DFT results

AlB2-type TiB2 (P6/mmm), -1.5% biaxial strain in the (0001) plane / DFT-PBEsol / phonon-induced electrical resistivity parallel to the basal plane at 300 K: 5.016 μΩ·cm / c-axis electron-phonon resistivity at 300 K: 6.500 μΩ·cm / electron-phonon coupling constant λ: 0.099 / electron mean free path (EMFP) at 300 K: 44.95 nm [experiment: unstrained TiB2 (P6/mmm): resistivity 6.7 μΩ cm (single crystal, 298 K, 16.5 and 90 deg to growth axis), resistivity 6.5 μΩ cm (single crystal, along c, 293 K)]
Cu<sub>2</sub>Al<sub>3</sub> (#164), biaxial ε<sub>∥</sub> = +1%, (0001) plane / DFT-PBEsol / (ρλ)_c: 14.00 10⁻¹⁶ Ω m² / E(ε) − E(0): 2.423 meV/atom / mean in-plane stress σ<sub>∥</sub> (positive = tensile): 2.525 GPa
TiW<sub>2</sub>CN<sub>2</sub> (#187) / SevenNet-0 (machine-learned potential) / incompressibility: 363 GPa
TiVCN (P3m1) / DFT-r2SCAN (remark: without LO-TO splitting) / highest optical phonon frequency at Γ: 745 cm^-1
PdSiGe (#119), cell parameters taken from PdPtGe / DFT-PBEsol / bulk resistivity × MFP, basal plane: 11.80 10⁻¹⁶ Ω m² / (ρλ)_c: 10.84 10⁻¹⁶ Ω m²
Pt / DFT-PBEsol / Γ-point frequency of the computational cell's topmost phonon branch: 193.4 cm^-1
α-Zr (#194) / DFT-r2SCAN / average volume per atom: 23.5 Å^3/atom [experiment: volume 23.28 Å³/atom (diffraction)]
In<sub>2</sub>ScN<sub>3</sub> (#164) / DFT-PBE / Debye temperature from elastic constants: 538.4 K
half-Heusler MgPtSb / DFT-PBEsol / average volume per atom: 20.6 Å^3/atom
Hf<sub>2</sub>CSn (#194), cell parameters taken from Nb<sub>2</sub>CSn / DFT-r2SCAN / N(E) within ~0.2 eV of E<sub>F</sub>: 0.298 states/eV per atom
SnSi<sub>3</sub> (#156), biaxial ε<sub>∥</sub> = +2%, (0001) plane / DFT-r2SCAN (remark: doubtful: the gap is so narrow that the bands may be crossed or inverted) / calculated VBM–CBM gap: 0.14 eV
YTaO<sub>4</sub> (#141) / PET-OMAD-S (machine-learned potential) / C44: 28.67 GPa / Poisson's ratio (Voigt–Reuss–Hill average): 0.360 / v<sub>L</sub> (polycrystal): 5.447 km/s / isotropic aggregate V<sub>S</sub>: 2.550 km/s / Debye temperature from elastic constants: 350.9 K
GaScAl<sub>2</sub>N<sub>4</sub> (#166) / PET-MAD-S 1.6 (machine-learned potential) / C44: 150.2 GPa / Poisson's ratio (Voigt–Reuss–Hill average): 0.210 / v<sub>L</sub> (polycrystal): 9.653 km/s / isotropic aggregate V<sub>S</sub>: 5.849 km/s / Debye temperature from elastic constants: 916.8 K
cubic YSn<sub>3</sub> / SevenNet-l3i5 (machine-learned potential) / average volume per atom: 26.4 Å^3/atom
galena (PbS) (Fm-3m) / DFT (LDA) / shear modulus (VRH average): 34.89 GPa / isotropic Young's modulus in the Voigt–Reuss–Hill (VRH) scheme: 88.81 GPa / C11: 163.4 GPa / C12: 15.95 GPa / C44: 20.03 GPa / Poisson's ratio (Voigt–Reuss–Hill average): 0.273 [experiment: shear modulus 31.9 GPa (galena, 298 K, Voigt-Reuss-Hill average), Young's modulus 68.95 GPa (polycrystal, PECS sintered, resonant ultrasound spectroscopy), C11 126 GPa (cubic, single crystal, 298 K), C12 29.8 GPa (galena, single crystal, 298 K), C44 25 GPa (galena, single crystal, 298 K), Poisson's ratio 0.267 (treated as isotropic solid)]
Heusler MgNi<sub>2</sub>Sn / SCAN / E<sub>form</sub>: -0.29 eV per atom